Q: What does DFT (PBEsol) give for orthorhombic Ti10Ge5Si (Amm2) (+3% biaxial strain in the (100) plane)?
A: The computed band gap is 0.00 eV.

Q: What does WC give for hexagonal hafnium zirconium nitride Hf5ZrN6 (P-62m) (+2.25% uniaxial strain along [0001])?
A: The density of states within about 0.4 eV of the Fermi level is 0.293 states/eV per atom.

Task: estimate the DFT (PBEsol) result for rhombohedral IrCo3GeSi3 (R3).
Answer: lowest optical phonon at the zone centre (negative if imaginary) 137.8 cm⁻¹

Task: estimate the PBE+D3(BJ) result for tetragonal lithium bismuth oxide LiBiO2 (P4mm) (+4.5% biaxial strain in the (100) plane).
Answer: volume 14.3 Å³/atom
In the lab, unstrained LiBiO2 (Ibam) shows a volume of 14.51 Å³/atom (diffraction).

Task: estimate the DFT (PBEsol) result for hexagonal scandium oxide Sc2O3 (P6/mmm).
Answer: lowest optical phonon at the zone centre (negative if imaginary) 143.8 cm⁻¹, mean electronic relative permittivity 4.117 and long-wavelength refractive index (mean over directions) 2.029
In the lab, Sc2O3 (Ia-3) shows an electronic permittivity of 4 (from n squared). In the lab, Sc2O3 (cubic, Ia-3) shows a refractive index of 1.9943 (at 589 nm).

Q: What does revPBE give for a 2D sheet of zinc bismuth telluride ZnBi2Te4?
A: The hole mass (harmonic mean over directions) is 0.424 m_e.

Q: What does PET-OMat-S (machine-learned potential) give for tetragonal barium indium tantalum oxide Ba2InTaO6 (P4/mmm) (-1.5% biaxial strain in the (110) plane, other dimensions held)?
A: The energy relative to the unstrained cell is 6.709 meV/atom and the mean in-plane stress, positive in tension is -4.998 GPa.

Task: estimate the PBE+D3(BJ) result for VSn2S3Se3 (P3m1).
Answer: net moment 0.11 μB/atom

Q: What does GFN1-xTB (tight binding) give for W3MoS7Se (P3m1)?
A: The volume is 17.3 Å³/atom.

Task: estimate the DFT (PBEsol) result for monoclinic TaWCSi (C2/m) (+2.4% biaxial strain in the (001) plane, other dimensions held).
Answer: mean distance to the nearest neighbour 2.285 Å, shortest distance from Si to its first shell of neighbours 2.500 Å and longest distance from Si to its first shell of neighbours 2.679 Å

Q: What does DFT (r2SCAN) give for tetragonal indium scandium aluminum nitride InScAl2N4 (P-42m)?
A: The mean electron mass is 0.28 m_e.

Q: What does PBE+D3 give for cinnabar-type HgO (+0.75% uniaxial strain along [1-100])?
A: The computed smallest direct gap is 0.739 eV.

Task: estimate the Stillinger-Weber (force field) result for trigonal HgZnSSe (P3m1) (+0.8% biaxial strain in the (0001) plane) (remark: without LO-TO splitting).
Answer: top optical phonon 418 cm-1

Task: estimate the DFT-LDA result for SnZnSe2 (P-6m2) (remark: doubtful).
Answer: mean electron mass 0.37 m_e

Q: What does PW91 give for a 2D sheet of GeSe (+1.6% biaxial strain in its plane)?
A: The electron affinity is 3.56 eV.

Task: estimate the DFT (PBEsol) result for cubic SiNi3 (Pm-3m) (remark: doubtful).
Answer: density of states within about 0.2 eV of the Fermi level 0.449 states/eV per atom

Q: What does PET-OMat-S (machine-learned potential) give for trigonal NbWSe3Te (P3m1) (remark: doubtful: it includes the strain energy of another functional's geometry)?
A: The energy of formation is -0.55 eV/atom.

Q: What does PBE+D3(BJ) give for monoclinic Al7P4As2Sb (Cm)?
A: The energy of formation is -0.45 eV/atom.

Task: estimate the DFT (PBE) result for trigonal Mn2PCl (P3m1) (no spin).
Answer: density of states within about 0.2 eV of the Fermi level 0.959 states/eV per atom and mean Fermi velocity 1.878 10⁵ m/s

Task: estimate the DFT (r2SCAN) result for monoclinic PtPd3SiGe3 (Pm) (remark: doubtful: it includes the strain energy of another functional's geometry).
Answer: energy of formation -0.46 eV/atom

Task: estimate the HSE06@PBE result for monoclinic indium gallium aluminum phosphide In2GaAl2P5 (Cm) (-2% biaxial strain in the (010) plane).
Answer: computed band gap 2.16 eV

Task: estimate the DFT (PBE) result for rhombohedral iron nickel oxide Fe5NiO8 (R-3m) (+0.75% biaxial strain in the (10-10) plane) (remark: not the ground state; doubtful).
Answer: net moment 0.71 μB/atom

Task: estimate the DFT-LDA result for trigonal VPtSSe3 (P3m1) (+1.6% biaxial strain in the (0001) plane, other dimensions held).
Answer: density of states within about 0.2 eV of the Fermi level 0.435 states/eV per atom, spin polarisation near the Fermi level 77.13 % and largest spin moment on one atom 1.334 μB

Q: What does PET-MAD-S 1.6 (machine-learned potential) give for rhombohedral zinc tin nitride ZnSnN2 (R3m)?
A: The volume is 13.6 Å³/atom.

Q: What does MACE-MPA-0 (machine-learned potential) give for BiScAl2O6 (I-42m) (at 8 GPa)?
A: The volume is 10.0 Å³/atom.

Q: What does DFT (PBE) give for tetragonal Ag4SbAs (P4mm) (-3% uniaxial strain along [100])?
A: The volume is 20.3 Å³/atom.

Q: What does DFT (PBEsol) give for Sr2ZrSnO6 (Amm2) (at 2 GPa)?
A: The lattice constant a is 8.122 Å, the lattice constant b is 5.790 Å, the lattice constant c is 5.791 Å, the density is 5.868 g/cm³, the mean distance to the nearest neighbour is 2.191 Å and the mean distance from the Sn site to its 4 nearest neighbours is 2.027 Å.

Task: estimate the MS2 result for a 2D sheet of tin oxide SnO (+1% uniaxial strain along a shortest lattice vector).
Answer: electron affinity 2.59 eV

Q: What does hybrid DFT (HSE06) give for orthorhombic MnSeO4 (Cmcm) (spins alternating (001) planes)?
A: The computed smallest direct gap is 3.716 eV and the largest spin moment on one atom is 4.583 μB.
As measured, MnSeO4 (α, NiSO4 type, Cmcm) has an ordered moment of 4.76 μB (for Mn, 5 K, neutron diffraction).

Task: estimate the DFT (r2SCAN) result for Ta2Al3C4 (P63/mmc) (on the lattice of Zr2Al3C4).
Answer: density of states within about 0.4 eV of the Fermi level 0.137 states/eV per atom

Task: estimate the DFT (PBEsol) result for tetragonal bismuth lutetium aluminum oxide BiLuAl2O6 (I-42m) (at 4 GPa) (remark: doubtful).
Answer: hole mass (harmonic mean over directions) 1.200 m_e

Task: estimate the non-SCC DFTB (tight binding) result for beta-Si3N4 (-1.2% biaxial strain in the (0001) plane).
Answer: volume 10.3 Å³/atom
Experiment gives unstrained Si3N4 (P63/m) a volume of 10.40 Å³/atom (295 K, diffraction).